DFT results

1. Cu2ZnGeTe4 (space group I-42m): HSE06 calculated band gap 0.49 eV
2. Al2GeS (space group I-42d): HSE06 (remark: doubtful: it includes the strain energy of another functional's geometry) energy of formation -0.48 eV/atom
3. GaAl₂N₃ (space group P6₃mc): HSE03 calculated band gap 4.34 eV; vs lab value: GaAl2N3 (alloy, P63mc): band gap = 4.87 eV (film, optical transmittance and reflectance)
4. magnesium metastannate (space group R3c): PET-OMAD-S (machine-learned potential) elastic constant C44 92.72 GPa, Poisson's ratio (Hill average) 0.267, longitudinal speed of sound in a polycrystal 7.001 km/s, transverse speed of sound in a polycrystal 3.948 km/s, elastic Debye temperature 584.3 K
5. GeSiC (space group P3̄m1): HSE06 lowest optical phonon at the zone centre (negative if imaginary) 105.2 cm⁻¹
6. LaBrI₂ (space group Cmcm), (010) biaxial strain, ε = -1.5%: r2SCAN+D3(BJ) lowest optical phonon at the zone centre (negative if imaginary) 48.70 cm⁻¹
7. WRu₄Al₃ (space group I4/mmm): rev-vdW-DF2 density of states within about 0.2 eV of the Fermi level 0.333 states/eV per atom
8. SrRuP (space group P4/nmm): optB88-vdW volume 24.3 Å³/atom